Cs2MgH4 (#139) was studied in r²SCAN, where its formation energy equals -0.18 eV per atom.
Within a learned potential, on a structure that the potential relaxed and DFT didn't, Na2Nb4O11 (#12) is found to have a volume by a learned potential, on a structure that it relaxed and DFT didn't of 11.63 Å³ per atom, a formation energy by a learned potential, on a structure that it relaxed and DFT didn't of -2.730 eV per atom and an energy above rivals by a learned potential, on a structure that it relaxed and DFT didn't of 61 meV per atom. In the lab, Na2Nb4O11 (C2/c) shows a volume of 12.01 Å³/atom (diffraction).
Bi2IBr (#12) was studied in HSE, where its calculated band gap equals 1.07 eV. Experimentally, BiBr0.5I0.5 (alloy, C2/m) has a band gap of 0.1 eV (77 K, laser ARPES on cleaved).
AlHTe (#31) was studied in HSE, where its calculated band gap equals 3.27 eV.